NaMgAs (P4/nmm), at 1 GPa by PBEsol → cell volume per atom 22 Å^3/atom; vs lab value: NaMgAs (P4/nmm) at ambient pressure: volume 23.26 Å³/atom (diffraction)
TeSiO4 (Cmmm) by SevenNet-0 (machine-learned potential) → cell volume per atom 11 Å^3/atom
InTl4AlSb6 (Cm) by PBE → E_f 0.1 eV per atom
KTcO4 (I41/a), at 3 GPa by r2SCAN → length of lattice vector a 5.494 Å, lattice parameter c 12.23 Å, density 3.618 g/cm3, avg. NN distance rNN 1.873 Å; vs lab value: KTcO4 (I41/a) at ambient pressure: a = 5.647, c = 12.91 Å
V2SSe3 (P3m1), on the lattice of W2SSe3 by PBE+D3(BJ) → magnetization M 0.3 μB per atom
YAl3N4 (P-43m), at 4 GPa by HSE06@PBE → calculated E_gap 3.8 eV
CuPt-ordered InP₀.₅As₀.₅ by revTPSS → cell volume per atom 27 Å^3/atom
Hf2ZrO6 (Immm) by SevenNet-0 (machine-learned potential) → E_f -3.4 eV per atom
V₄Ni₄PbSi₃ (P4̄3m, #215) by PBE → E_f -0.1 eV per atom
IrPt7Si8 (Pm), -3% biaxial strain in the (100) plane by MACE-MPA-0 (machine-learned potential) → strain energy 30.26 meV atom⁻¹, mean in-plane normal stress in the tension-positive convention -10.77 GPa
antifluorite Na₂Te by PBE → minimum optical phonon frequency ω_min at the Γ point (imaginary modes negative) 130.2 1/cm, average high-frequency dielectric constant 4.329
ordered YSc₂.₅Ga₀.₅N₄ (P4/mmm, #123) by r2SCAN (remark: without LO-TO splitting) → highest phonon wavenumber at q = 0 (without LO–TO splitting) 655 1/cm
FeI₂ (P3̄m1, #164), biaxially strained by +3% in the (0001) plane by rev-vdW-DF2 → electronic density of states near the Fermi level (within about 0.4 eV) 1.022 states/eV per atom, maximum atom-resolved spin moment 3.359 μB, strain energy 10.85 meV atom⁻¹, mean in-plane normal stress in the tension-positive convention 1.802 GPa; vs lab value: unstrained FeI2 (CdI2 type, P-3m1): ordered moment 3.7 μB (for Fe)
ordered W₀.₅Mo₀.₅ (Cmme, #67), biaxially strained by +1.5% in the (001) plane, cell otherwise fixed by PBE → electronic density of states near the Fermi level (within about 0.2 eV) 0.552 states/eV per atom, Fermi-surface average of vF 7.269 10⁵ m/s, strain energy 14.39 meV atom⁻¹, mean in-plane normal stress in the tension-positive convention 9.083 GPa
PbSi₅C₆ (Cm, #8) by GFN1-xTB (tight binding) → direction-averaged hole mass mh (harmonic mean) 1.257 m₀, isotropic shear modulus μ (Hill approximation) 117.4 GPa, Hill-averaged Young's modulus 290.8 GPa
Fe₆GaSn (P4/mmm, #123) by SevenNet-0 (machine-learned potential) (remark: without LO-TO splitting) → highest phonon wavenumber at q = 0 (without LO–TO splitting) 239 1/cm
tetradymite-type Sb2SeTe2 (R-3m) by PBE+D3(BJ) → E_f -0.2 eV per atom
MoTiCr₂N₄ (P2/m, #10) by PBEsol → electronic density of states near the Fermi level (within about 0.2 eV) 0.517 states/eV per atom, spin polarization near the Fermi level 17.62 %, maximum atom-resolved spin moment 2.281 μB
ordered Cd₀.₇₅Hg₀.₂₅S (P3m1, #156) by PBEsol → calculated E_gap 0.5 eV
Cu₃In₂AlO₆ (P3̄m1, #164), biaxially strained by +1% in the (101̄0) plane by PBEsol (remark: doubtful) → direction-averaged hole mass mh (harmonic mean) 1.266 m₀
Cs2PbF6 (Fm-3m), on the lattice of Cs2GeF6 by PBE+D3 → compression modulus 26 GPa
PdAu (R-3m) by vdW-DF-cx → cell volume per atom 16 Å^3/atom
La3AlC (Pm-3m), +2.4% shear strain between [110] and [001] by r2SCAN+rVV10 → electronic density of states near the Fermi level (within about 0.2 eV) 0.613 states/eV per atom, strain energy 1.859 meV atom⁻¹, shearing stress 0.888 GPa
Ca₂TiSnO₆ (Pmm2, #25) by LDA+U (remark: doubtful) → direction-averaged hole mass mh (harmonic mean) 1.528 m₀